According to MACE-MPA-0 (machine-learned potential), ordered SrZr$_{0.5}$Ti$_{0.5}$O$_3$ (Fm-3m) (lattice fixed to that of Ba$_2$ZrTiO$_6$) (remark: without LO-TO splitting) has a highest-frequency Γ mode without LO–TO splitting of 745 cm-1.

At the PBE level, ordered GeS$_{0.5}$Te$_{0.5}$ (Pm) ((001) plane strained biaxially by -0.8%) (remark: without LO-TO splitting) shows a highest-frequency Γ mode without LO–TO splitting of 252 cm-1.

At the GFN1-xTB (tight binding) level, MoSSe (P-6m2) (remark: doubtful: it relaxed to a cell whose proportions differ from the given one's by over 8%; without LO-TO splitting) shows a highest-frequency Γ mode without LO–TO splitting of 390 cm-1. In experiments on MoSSe (P3m1), the highest zone-centre phonon is 442 cm⁻¹ (film, 1 layer, 10 K, Raman).

According to PET-OMAD-S+D3(BJ) (machine-learned potential), In4Se3S (P3m1) (remark: without LO-TO splitting) has a highest-frequency Γ mode without LO–TO splitting of 268 cm-1.

According to r2SCAN, B2 VRu (Pm-3m) (remark: without LO-TO splitting) has a highest-frequency Γ mode without LO–TO splitting of 69 cm-1.

At the PBE level, zhangpeishanite (BaFCl) (remark: without LO-TO splitting) shows a highest-frequency Γ mode without LO–TO splitting of 269 cm-1.

According to LDA, TiSi (Cmmm) ((001) plane strained biaxially by +3%) (remark: without LO-TO splitting) has a highest-frequency Γ mode without LO–TO splitting of 365 cm-1.

According to MACE-MPA-0 (machine-learned potential), Pb3Si4C5Ge2 (Cm) (remark: without LO-TO splitting) has a highest-frequency Γ mode without LO–TO splitting of 737 cm-1.

According to PBE+D3(BJ), 2H-SnS2 (P-3m1) (-1% uniaxial strain along [11-20]) (remark: without LO-TO splitting) has a highest-frequency Γ mode without LO–TO splitting of 334 cm-1. Measurements on unstrained SnS2 (P-3m1) find a highest zone-centre phonon of 339 cm⁻¹ (single crystal, room-temperature far-infrared reflectivity).

According to PET-OMat-S (machine-learned potential), FeAlO$_3$ (R32) (remark: without LO-TO splitting) has a highest-frequency Γ mode without LO–TO splitting of 666 cm-1.

At the MACE-MPA-0 (machine-learned potential) level, In$_2$BP$_3$ (P3m1) (remark: without LO-TO splitting) shows a highest-frequency Γ mode without LO–TO splitting of 601 cm-1.

According to MACE-MPA-0 (machine-learned potential), CaTi$_3$O$_6$ (P4/mmm) (remark: without LO-TO splitting) has a highest-frequency Γ mode without LO–TO splitting of 739 cm-1.

At the PET-OMat-S (machine-learned potential) level, TiMnO$_4$ (Cmmm) (remark: without LO-TO splitting) shows a highest-frequency Γ mode without LO–TO splitting of 740 cm-1.

At the MACE-MPA-0 (machine-learned potential) level, Mg2HgZnO4 (Amm2) (remark: without LO-TO splitting) shows a highest-frequency Γ mode without LO–TO splitting of 555 cm-1.

At the PBE level, KAgTe (P4/nmm) (remark: without LO-TO splitting) shows a highest-frequency Γ mode without LO–TO splitting of 124 cm-1.

At the PET-OMat-S (machine-learned potential) level, Ir$_3$ZnN (Pm-3m) (remark: without LO-TO splitting) shows a highest-frequency Γ mode without LO–TO splitting of 285 cm-1.